Simulation summary

AM05 run on NiAs-type PtSn finished: volume = 19.9 Å³/atom; vs expt.: volume = 19.91 Å³/atom (diffraction)
vdW-DF2 run on chromium carbide Cr23C6 in Fm-3m finished: spin moment of Cr = 0.00 μB
PBE+D3 run on intermetallic YAu2 in I4/mmm finished: formation energy = -0.88 eV/atom; vs expt.: formation enthalpy = -253.8 kJ/mol (high-temperature direct synthesis calorimetry)
r2SCAN+D4 run on NaSmP2S6 in P21/c finished: formation energy = -1.11 eV/atom
PBE+U run on Ag4V2O7 in Pbca (remark: it relaxed far from the starting structure) finished: lattice constant a = 11.535 Å, lattice constant b = 15.094 Å, lattice constant c = 18.958 Å
RPBE run on hcp Mg in P63/mmc finished: isotropic shear modulus = 17.7 GPa, isotropic Young's modulus = 45.4 GPa, isotropic Poisson's ratio = 0.280, elastic constant C11 = 58.8 GPa, elastic constant C12 = 25.2 GPa, elastic constant C13 = 20.1 GPa; vs expt.: shear modulus = 17 GPa (298 K, annealed), Young's modulus = 45 GPa (hcp, 298 K), Poisson's ratio = 0.291 (A3, 298 K), C11 = 59.4 GPa (hcp, single crystal, 300 K), C12 = 24.9 GPa (single crystal), C13 = 21.4 GPa (hexagonal, single crystal, 298 K)
revPBE+D3 run on strontium nitrate in Pa-3 finished: elastic constant C33 = 38.6 GPa, elastic constant C44 = 15.2 GPa, elastic constant C66 = 15.2 GPa; vs expt.: C44 = 14.6 GPa (single crystal, 293 K, ultrasonic)
revPBE run on CeRhAs in Pnma finished: bulk modulus = 98 GPa; vs expt.: bulk modulus = 70 GPa (250 K, synchrotron powder XRD in a diamond anvil cell to 2.5 GPa)
vdW-DF-cx run on zircon-type ZrSiO4 finished: elastic constant C33 = 460 GPa, elastic constant C44 = 105 GPa, elastic constant C66 = 45.8 GPa; vs expt.: C33 = 500.4 GPa (zircon, 293 K, resonant ultrasound spectroscopy), C44 = 113.6 GPa (zircon), C66 = 48.3 GPa (zircon, single crystal, 298 K, nonmetamict)
r2SCAN+rVV10 run on arcanite (potassium sulphate) finished: bulk modulus = 39 GPa
SCAN run on intermetallic ScCu2 in I4/mmm finished: formation energy = -0.29 eV/atom
r2SCAN+D4 run on α-PbAlO(BO3) finished: bulk modulus = 91 GPa